Benchmark for Ba2ReNiO6 (Fm-3m)

Lattice constant a. In the lab it is 8.053 Å. Calculations give 8.131 Å with PBE+U and 8.004 Å with PBEsol.

Net moment. Experiment gives 0.1 μB (saturation moment per atom). Calculations give 0.168 μB/atom with LDA, 0.3 μB/atom with r2SCAN, 0.207 μB/atom with PBEsol+SOC, 0.3 μB/atom with PBE+U, 0.213 μB/atom with PBEsol+U, 0.3 μB/atom with HSE06, 0.3 μB/atom with r2SCAN+U and 0.212 μB/atom with PBEsol.